Y4Zr3O12 (space group P-1)
functional: HSE06
calculated electronic band gap: 5.83 eV

monoclinic Mg1 Na2 O4 Si1 (space group Pc, #7)
functional: HSE06
calculated electronic band gap: 5.64 eV

tetragonal Sb1 Sc2 Y1 (space group P42/n, #86)
functional: r2SCAN+rVV10
calculated electronic band gap: 0.00 eV

Li2TiSiO5 (space group P4/nmm)
functional: HSE06
calculated electronic band gap: 5.25 eV

monoclinic Bi1 K1 O2 (space group C2/c, #15)
functional: DD-r2SCANH with spin-orbit coupling
calculated electronic band gap: 3.62 eV

monoclinic Ge3 Na1 Sb1 Te5 (space group Cm, #8)
functional: HSE06
calculated electronic band gap: 0.85 eV

monoclinic Au1 Se16 W7 (space group Cm, #8)
functional: HSE06
calculated electronic band gap: 0.00 eV

cubic ordered In0.875Al0.125As (space group F-43m, #216), start: r²SCAN
functional: GW (G0W0 from r2SCAN)
calculated electronic band gap: 0.69 eV

monoclinic As1 P1 Sn1 Zn1 (space group Cc, #9)
functional: r2SCAN+rVV10
calculated electronic band gap: 0.80 eV

ilmenite-type lithium metaarsenate
functional: HSE06
calculated electronic band gap: 5.85 eV

tetragonal Ag2 Hg1 Sn1 Te4 (space group I-4, #82)
functional: HSE06
calculated electronic band gap: 0.50 eV

monoclinic Bi1 Nb3 O9 (space group P21/m, #11)
functional: r2SCAN
calculated electronic band gap: 2.64 eV

tetragonal Ag1 Al1 Cd2 Se4 (space group I-42m, #121)
functional: G0W0 with spin-orbit coupling
calculated electronic band gap: 2.00 eV

KInO2 (space group R-3m)
functional: DD-r2SCANH with spin-orbit coupling
calculated electronic band gap: 5.04 eV

orthorhombic Ge1 Ir1 Ti1 (space group Pnma, #62), spin-unpolarized
functional: r2SCAN
calculated electronic band gap: 0.00 eV
measured: Ge1 Ir1 Ti1 (Pnma): band gap 0 eV (a metal, no gap)

LiMnB2O5 (space group P21/c)
functional: r2SCAN+U
calculated electronic band gap: 2.30 eV

orthorhombic calcium orthostannate (Ca2SnO4) (space group Pbca, #61)
functional: TASK
calculated electronic band gap: 4.76 eV
measured: Ca2SnO4 (Pbam): band gap 5.05 eV

CuZn2GaTe4 (space group I-42m)
functional: HSE06+D3
calculated electronic band gap: 1.87 eV

famatinite Ga0.75Al0.25As
functional: r2SCAN
calculated electronic band gap: 1.34 eV
measured: Ga0.75Al0.25As (alloy, F-43m): band gap 1.81 eV (film, 300 K, direct, reflectivity)

monoclinic In1 O1 Rb1 (space group C2/m, #12)
functional: HSE06
calculated electronic band gap: 1.11 eV

Sr24Ti7O36(CO4) (space group I-4m2)
functional: r2SCANh
calculated electronic band gap: 4.42 eV

CuPt-ordered GaAlAs2 (space group R3m)
functional: DD-r2SCANH with spin-orbit coupling
calculated electronic band gap: 1.73 eV

orthorhombic Ce2 Te5 (space group Cmcm, #63)
functional: r2SCAN+rVV10
calculated electronic band gap: 0.00 eV

Pr24Mg7Al (space group P4/mmm)
functional: r2SCAN
remark: 4f levels left out
calculated electronic band gap: 0.00 eV

Hg2CdTeSe2 (space group Cmc21)
functional: HSE06
calculated electronic band gap: 0.46 eV

spinel Y2CdSe4 (space group Fd-3m)
functional: HSE06
calculated electronic band gap: 1.49 eV

tetragonal Pb1 Sn1 Te2 (space group P4/mmm, #123)
functional: HSE06
calculated electronic band gap: 0.28 eV

monoclinic Ge1 Na1 Nb1 O5 (space group P21/c, #14)
functional: HSE06
calculated electronic band gap: 4.87 eV

orthorhombic Cd1 Cs1 Lu1 Te3 (space group Cmcm, #63)
functional: HSE06
calculated electronic band gap: 2.25 eV

matlockite-type barium chloride fluoride
functional: G0W0 with spin-orbit coupling
calculated electronic band gap: 8.54 eV

monoclinic In1 O64 Sc15 Ta16 (space group C2, #5)
functional: HSE06
calculated electronic band gap: 5.72 eV

orthorhombic Be1 Ca1 O5 Y2 (space group Pna21, #33)
functional: DD-r2SCANH with spin-orbit coupling
calculated electronic band gap: 6.86 eV